First-principles data

We ran r2SCAN on Cr1 O3 Tl2 in Cmcm, no. 63 and found that its net spin moment is 0.33 μB per atom.

When a 2D slab of Cd1 F2 is calculated with PBEsol, the VBM depth below vacuum is 8.82 eV.

When HfMoS4 in P-6m2 is calculated with PBE+D3(BJ), the G_Hill is 26.09 GPa, the modulus of elasticity (Hill average) is 67.06 GPa, the stiffness matrix element C11 is 170.3 GPa, the stiffness matrix element C12 is 67.55 GPa, the stiffness matrix element C13 is 8.74 GPa and the stiffness matrix element C33 is 54.68 GPa.

When Nb1 Ti1 in R-3m, no. 166 (pressure: 5 GPa) is calculated with PBE, the electronic DOS in a window of about ±0.2 eV centered on the Fermi energy is 1.581 states/eV per atom and the average vF is 4.053 10⁵ m/s.

When Cu2 In1 O4 Sc1 in P-3m1, no. 164 is calculated with PBE, the stiffness matrix element C33 is 332.7 GPa, the stiffness matrix element C44 is 19.99 GPa, the polycrystalline Poisson's ratio ν (Hill average) is 0.354, the aggregate compressional wave velocity VP is 5.852 km s⁻¹, the vt (polycrystal) is 2.781 km s⁻¹ and the Debye temperature from elastic constants is 390.2 K.

When C1 Pb3 in P-4m2, no. 115 is calculated with PBE (remark: without LO-TO splitting), the maximum zone-center phonon frequency (no LO-TO splitting) is 444 cm⁻¹.

We ran PBEsol on a 2D slab of S1 Se1 V1 (remark: doubtful) and found that its net spin moment is 0.11 μB per atom.

When pyrochlore Cd2Nb2O7 is calculated with PBEsol, the V/N is 12.7 Å³/atom. In the lab, Cd2Nb2O7 (Fd-3m) shows a volume of 12.67 Å³/atom (diffraction).

We ran LDA on AlB5N6 in P-6m2 and found that its calculated direct gap Eg,dir is 3.228 eV.

When Ag1 Au1 Mg2 in Fm-3m, no. 225 is calculated with r2SCAN (remark: without LO-TO splitting), the maximum zone-center phonon frequency (no LO-TO splitting) is 255 cm⁻¹.

We ran WC on Hf1 N4 Zr3 in P-6m2, no. 187 and found that its electronic DOS in a window of about ±0.4 eV centered on the Fermi energy is 0.272 states/eV per atom.

When K3Sb in P63/mmc (at 1.5 GPa) is calculated with HSE06, the calculated E_gap is 1.13 eV. Experiment gives K3Sb (hexagonal, P63/mmc) a band gap of 1.1 eV (n-type photocathode).

When Cd1 P2 S6 Sn1 in R-3, no. 148 (ordering with R-3 symmetry, 100% of pairs unlike) is calculated with rev-vdW-DF2, the me* is 0.48 m_0.

We ran PET-OMat-S (machine-learned potential) on Al1 As2 Ga3 Sb2 in P3m1, no. 156 and found that its V/N is 27.0 Å³/atom.

We ran LDA on Sb2 Te3 in R-3m, no. 166 and found that its K0 is 52 GPa. Experimentally, it has a bulk modulus of 40 GPa (equation of state with B' = 4.0).

We ran r2SCAN on As1 Nb2 P1 in P-6m2, no. 187 and found that its calculated E_gap is 0.00 eV.